[DFT (PBEsol)] In2AlB2N5 (Cm, no. 8): theoretical minimum direct band gap = 1.287 eV
[mBJ] Cs2AlGaC4O12 (P-1, no. 2), -2% uniaxial strain parallel to [100]: theoretical band gap Eg = 6.45 eV
[DFT (PBEsol)] MnNi10 (C2/m, no. 12): electronic DOS in a window of about ±0.4 eV centered on the Fermi energy = 1.438 states/eV per atom, electron spin polarization in an energy window around EF = -39.16 %, max. atomic spin moment ms = 3.029 μ_B
[DFT (PBEsol)] L10 FeNi (P4/mmm, no. 123): ρ = 8.835 g/cm³, mean nearest-neighbour (NN) spacing = 2.468 Å, cell length a = 2.468 Å, c = 3.535 Å, average Ni-site bond length (12 nearest neighbors) = 2.478 Å; vs measured: a = 2.533, c = 3.582 Å (tetrataenite, tetraauricupride type, primitive tetragonal cell, Z=1); FeNi (tetrataenite, P4/mmm): density 8.28 g/cm³
[DFT-LDA] ordered SnS0.5Te0.5 (R-3m, no. 166): enthalpy of formation = -0.38 eV per atom
[DFT (PBEsol)] NaLi2Ba3SbBi2 (Ima2, no. 46): ρ = 5.510 g/cm³, mean nearest-neighbour (NN) spacing = 3.267 Å, cell length a = 10.02 Å, lattice parameter b = 14.48 Å, c = 8.213 Å
[HSE06 hybrid DFT] SrCu3Ge4O12 (Im-3), -1% biaxial strain in the (001) plane: max. atomic spin moment ms = 0.737 μ_B, strain-induced change in total energy = 3.036 meV per atom, direction-averaged in-plane stress σip (positive for tension) = -4.853 GPa
[HSE06 hybrid DFT] Li2ZnSiSe2Te2 (C2, no. 5) (remark: doubtful): me* = 0.28 m₀
[DFT (PBEsol)] FeIr3 (Pm-3m, no. 221), in the UIr3 lattice: bulk modulus B0 = 123 GPa
[HSE06 hybrid DFT] ZnBi2 (P-3m1, no. 164), +5.4% [1-100]/[0001] shear strain: theoretical band gap Eg = 0.00 eV
[r2SCAN meta-GGA] SrCaSiO4 (Cmcm): me* = 0.59 m₀
[r2SCAN meta-GGA] Cu3AsS3Se (Aem2): enthalpy of formation = -0.27 eV per atom
[MACE-MPA-0 (machine-learned potential)] CuAlO2 (R3m, no. 160): bulk modulus B0 = 111 GPa; vs measured: CuAlO2 (R-3m): bulk modulus 200 GPa (high-pressure X-ray diffraction)
[rSCAN] beta-Fe2PO5 (I41/amd) (remark: not the ground state): cell volume per atom = 11.1 A^3/atom; vs measured: volume 11.08 Å³/atom (293 K, diffraction)
[PBEsol+D3(BJ)] Ag2CdGeS3Se (Cm, no. 8) (remark: doubtful: it includes the strain energy of another functional's geometry): enthalpy of formation = -0.29 eV per atom
[DFT (PBEsol)] SrTiV2O8 (C2/m, no. 12): me* = 1.09 m₀